MACE-MPA-0 (machine-learned potential) run on SrPbSn₂O₆ in I4̄2m, no. 121, +2% uniaxial strain along [001], other dimensions held finished: E(ε) − E(0) = 4.085 meV/atom, uniaxial stress (tension positive) = 4.576 GPa
vdW-DF2 run on tin dioxide, two-dimensional crystal, +2% uniaxial strain in its plane, at right angles to a shortest lattice vector finished: electron affinity (EA) = 6.83 eV
DFT (PBE) run on Hf₃NbO₈ in Pmm2, no. 25, -1.5% uniaxial strain along [001] (remark: doubtful) finished: electronic DOS in a window of about ±0.4 eV centered on the Fermi energy = 0.306 states/eV per atom
MACE-MPA-0 (machine-learned potential) run on lead metastannate in P4mm, no. 99 finished: average volume per atom = 14.3 Å^3/atom [observed: PbSnO3 (Fd-3m): volume 15.39 Å³/atom (diffraction)]